formula, symmetry, system, experiment, functional, average volume per atom [A^3/atom]
graphite (C), P63/mmc, +1% biaxial strain in the (0001) plane, unstrained C (P63/mmc): volume = 8.82 Å³/atom (diffraction), rev-vdW-DF2, 8.9
monoclinic InTe (indium(II) telluride), C2/m, -, InTe (Fm-3m): volume = 29.22 Å³/atom (diffraction), PBE+D3(BJ), 30.5
hexagonal WMoS4, P-6m2, +1.5% biaxial strain parallel to (0001), -, r²SCAN+rVV10, 18.5
trigonal Cd3Mg3SSe5, P3m1, -, -, MACE-MPA-0+D3(BJ) (machine-learned potential), 26.9
CuAu-I ordered InGaAs2, P-4m2, -, -, DFT-PBE, 26.6
tetragonal ScAlN2, P4/mmm, -, -, rSCAN, 10.0
cubic Ca3AsSb, Pm-3m, -, -, DFT-PBEsol, 31.8
orthorhombic Pd3Ag3Sn2, Pmm2, +2% biaxial strain parallel to (001), -, MACE-MPA-0 (machine-learned potential), 18.1
tetragonal SnGe, I-4m2, -, -, PET-OMAD-S (machine-learned potential), 22.5
BiNbO4, I-4m2, at 5 GPa, BiNbO4 (P-1) at ambient pressure: volume = 13.55 Å³/atom (diffraction), DFT-r2SCAN, 15.5
orthorhombic Ge3Si5, Pmm2, +3% biaxial strain parallel to (001), -, Tersoff (force field), 21.6
orthorhombic FeB4 (iron tetraboride), Pnnm, -, volume = 7.28 Å³/atom (diffraction), RPBE, 7.2
MoReCo2P2, Pmn21, -, -, PET-OMat-S (machine-learned potential), 12.0
monoclinic Ge3Si7, Cm, uniaxial strain ∥ [010]: -1.6%, -, DFT-PBE, 21.2
trigonal Pt4CoAl3, P3m1, -, -, PET-OMat-S (machine-learned potential), 14.7
trigonal CdHgBe2S4, P3m1, -, -, optB88-vdW, 19.9